Simulation summary

## alpha-AgGaO2 in R-3m
r2SCAN meta-GGA results
G (polycrystalline average): 49.0 GPa
Young's modulus of a randomly oriented polycrystal: 133 GPa
isotropic Poisson's ratio: 0.361
c11: 259 GPa
c12: 94.6 GPa
c13: 79.6 GPa

## rock-salt RbF in Fm-3m
r²SCANh results
computed lowest direct bandgap: 7.48 eV
experimental value: band gap = 10.3 eV

## andradite (Fe₂Ca₃Si₃O₁₂)
r2SCAN meta-GGA results
lattice constant a: 12.059 Å
experimental value: a = 12.059 Å (andradite)

## Bi4Ge3O12 in I-43d
HSE06, corrected for spin-orbit coupling results
computed VBM–CBM gap: 4.55 eV
experimental value: band gap = 4.1 eV (eulytite, 298 K, approximate value)

## Hf3Ge2 in P4/mbm
DFT (PBE) results
cell volume per atom: 19.0 Å^3/atom

## calcite-type FeBO3 in R-3c
PBE0 results
computed VBM–CBM gap: 4.45 eV

## pyrite-type NiS2 in Pa-3
MS2 results
K_0: 95 GPa
experimental value: bulk modulus = 109 GPa (vaesite, linear P-V fit to 4 GPa, static compression)

## A15 AuZr₃ in No. 223
HSE06 hybrid DFT results
ΔH_f: -0.35 eV atom⁻¹

## CrF3 in R-3c
revPBE results
Cr spin moment: 2.36 μ_B
experimental value: ordered moment = 3 μB (for Cr, 4.2 K)

## CsCuS₆ (cesium copper sulfide) in No. 2
vdW-DF2 results
lattice constant a: 7.497 Å
lattice parameter b: 11.031 Å
c lattice constant: 11.586 Å
lattice angle α: 74.29 °
angle β between lattice vectors a and c: 86.17 °
lattice angle γ: 78.66 °

## gallium arsenide
OFR2 results
K_0: 74 GPa
experimental value: bulk modulus = 78 GPa (single crystal, undoped, ultrasound)

## LaNiO2 in P4/mmm
optB88-vdW results
remark: in its own antiferromagnetic order
net magnetic moment μ: 0.00 μB/atom